First-principles data

Compound, Space group, Case, lab value, Theory, Remark, Result
At1 Ca1 F1, No. 129, -, -, HSE06+D3, -, cell parameter a 4.046 Å; lattice parameter c 9.563 Å; crystallographic density D_x 5.709 g cm⁻³; average nearest-neighbor distance ⟨d_NN⟩ 2.706 Å; mean interlayer distance 9.563 Å
As2 Cr1 (010) surface, No. 36, thickness t = 5.7 Å, -, rSCAN, -, magnetic moment 1.0 μB per atom
Al2 Sc9 Zr1, No. 123, "neutral Zr_Sc (site 3 of 4), 24-atom cell, chemical potentials of the pure elements", -, HSE06, doubtful: it includes the strain energy of another functional's geometry, energy of formation 0.1 eV
InGaB4As6, Cm, -, -, WC, doubtful: it includes the strain energy of another functional's geometry, "energy of mixing ΔE_mix (reference states: GaB2As3 and InB2As3, both in space group Imm2) 7.672 meV atom⁻¹"
C1 N1 Nb1 Zr1, No. 25, "neutral V_Zr (next to 4 C and 2 N), supercell of 32 atoms", -, MS1, -, "near-Fermi-level density of states (DOS, window half-width ≈ 0.4 eV) 0.290 states/eV per atom"
As1 Ge1 Se1, No. 12, -, As1 Ge1 Se1 (Pnna): volume 24.94 Å³/atom (diffraction), r²SCAN+D3(BJ)-ATM, -, mean atomic volume 25 Å^3/atom
ordered Zr2Ge0.5Si0.5, No. 124, -, -, r²SCAN+SOC, doubtful: it includes the strain energy of another functional's geometry, formation energy per atom -0.8 eV/atom
In2 Mg1 O6 Si1, No. 87, -, -, rMS-RPBEl, -, mean atomic volume 10 Å^3/atom